| compound | space group | system | functional | remark | result | expt. |
|---|---|---|---|---|---|---|
| YSc2InN4 | No. 66 | - | PBE | - | average electron effective mass 0.29 m_0 | - |
| Sn3PtS7Se | R3m | - | PET-OMAD-S (machine-learned potential) | - | formation energy -0.43 eV atom⁻¹ | - |
| Co6ZrSiGe5 | No. 187 | - | r2SCAN | doubtful: it includes the strain energy of another functional's geometry | formation energy -0.25 eV atom⁻¹ | - |
| PtInSn | F-43m | +3.6% uniaxial strain along [001], other dimensions held | PBEsol | - | N(E) within ~0.2 eV of E_F 0.328 states/eV per atom; ⟨v_F⟩ 10.03 10⁵ m/s; E_strain 12.97 meV per atom; σ (uniaxial, tension positive) 5.070 GPa | - |
| PbCdCl4 | P2/m | - | rev-vdW-DF2 | - | ρ_calc 4.608 g/cc; average nearest-neighbor distance ⟨d_NN⟩ 2.715 angstrom; lattice parameter along the a axis 5.743 angstrom; lattice constant b 4.026 angstrom; unit-cell edge length c 7.194 angstrom; β (conventional cell) 91.57 degrees | - |
| bismuth vanadate | No. 65 | - | PET-OMAD-S (machine-learned potential) | - | VRH shear modulus G 69.24 GPa; isotropic Young's modulus in the Voigt–Reuss–Hill (VRH) scheme 181.2 GPa | - |
| ordered Sn0.5Ge0.5S | No. 11 | - | PBE+SOC | - | reciprocal of the direction-averaged inverse hole effective mass 0.436 m_0 | - |
| HfSiC2 | No. 156 | - | PBE | doubtful: the cell is unstable against strain in DFT | C11 284.8 GPa; C12 95.31 GPa; C13 94.27 GPa; C33 355.8 GPa; C44 -5.42 GPa | - |
| zirconium silicate | No. 119 | using the ZrTiO4 cell parameters | PBE | - | wavenumber of the lowest-lying optical phonon at the Brillouin zone centre (negative if imaginary) -276.0 1/cm; one-third of the trace of the high-frequency dielectric tensor 4.252 | unstrained ZrSiO4 (zircon, I41/amd): electronic permittivity 3.84 (above 10^12 Hz) |
| Mn2FePtNi4 | No. 25 | - | PBE | - | magnetic moment per atom 1.29 Bohr magnetons per atom | - |
| lanthanum gallate | No. 221 | at 4 GPa | PBEsol | - | atomic volume 11.3 Å³ per atom | LaGaO3 (Pnma) at ambient pressure: volume 11.74 Å³/atom (diffraction) |
| Sn3Ge2Pb | No. 156 | - | PBE | - | atomic volume 33.5 Å³ per atom | - |
| Sc5NiN6 | P-3m1 | - | AM05 | doubtful: it includes the strain energy of another functional's geometry | formation energy -1.74 eV atom⁻¹ | - |
| FePt2Ni | P4/mmm | - | RPBE | - | magnetic moment per atom 1.11 Bohr magnetons per atom | - |
| ordered Nb0.5Ta0.5 | No. 123 | - | PBE | - | atomic volume 18.5 Å³ per atom | - |
| Cu2OSe | P-6m2 | at 6 GPa | PBE+D3(BJ) | - | magnetic moment per atom 0.05 Bohr magnetons per atom | - |
| FeCo6Pt7 | P4/mmm | at 2.5 GPa | PBE | - | N(E) within ~0.4 eV of E_F 1.121 states/eV per atom; DOS spin polarization near E_F -58.67 %; highest spin moment of any atom 2.963 μB | - |
| Hf4C3N | No. 221 | +0.8% isotropic strain within the (001) plane | PBE | - | atomic volume 12.5 Å³ per atom | - |
| HfTaCrN3 | No. 44 | - | SevenNet-0 (machine-learned potential) | - | incompressibility 272 GPa | - |
| BaSrHfZrO6 | No. 47 | +0.5% uniaxial deformation along [001] | LDA | - | computed smallest valence-to-conduction band gap at the same k-point 3.364 eV | - |
| D022 MoAl3 | - | - | LDA | - | N(E) within ~0.2 eV of E_F 0.746 states/eV per atom; ⟨v_F⟩ 3.161 10⁵ m/s | - |
| ordered TiSi0.625Ge0.375 | No. 6 | +2% isotropic strain within the (001) plane | SCAN | - | computed E_g 0.00 eV | - |
| Pb4SSeTe2 | No. 160 | +1% isotropic strain within the (0001) plane | HSE06 | doubtful: the step to a band edge, which was taken from another method's bands, may not hold here | computed smallest valence-to-conduction band gap at the same k-point 0.810 eV | - |
| Mn3FeNi12 | No. 123 | - | SevenNet-l3i5 (machine-learned potential) | without LO-TO splitting | highest-frequency Γ mode without LO–TO splitting 281 1/cm | - |
| ordered Sn0.25Ge0.75 | No. 187 | -1% isotropic strain within the (0001) plane | PET-MAD-S 1.6+D3(BJ) (machine-learned potential) | - | E_strain 1.862 meV per atom; average in-plane stress (tensile positive) -1.178 GPa | - |
| CsLuS2 | No. 166 | - | PET-MAD-S 1.6 (machine-learned potential) | - | atomic volume 27.6 Å³ per atom | - |
| δ2-molybdenum mononitride | - | -1.5% uniaxial deformation along [1-100] | LDA | - | N(E) within ~0.2 eV of E_F 0.472 states/eV per atom; ⟨v_F⟩ 6.929 10⁵ m/s | - |
| MgZnSnSiO6 | No. 146 | - | rigid-ion Morse (force field) | - | wavenumber of the lowest-lying optical phonon at the Brillouin zone centre (negative if imaginary) 147.7 1/cm | - |
| WReS2Te2 | P3m1 | - | optB88-vdW | - | density of states at the Fermi level 0.635 states/eV per atom | - |
| La2LuAlO6 | C2/m | -2.4% uniaxial strain along [010] | PET-OMat-S (machine-learned potential) | - | E_strain 4.976 meV per atom; σ (uniaxial, tension positive) -5.168 GPa | - |
| YLu2Fe3O9 | No. 36 | - | PBE+U | - | formation energy -2.92 eV atom⁻¹ | - |
| GaAlNAs | No. 156 | uniaxially strained by +4.5% along [1-100], zero transverse strain | PBEsol | doubtful | E_strain 12.44 meV per atom | - |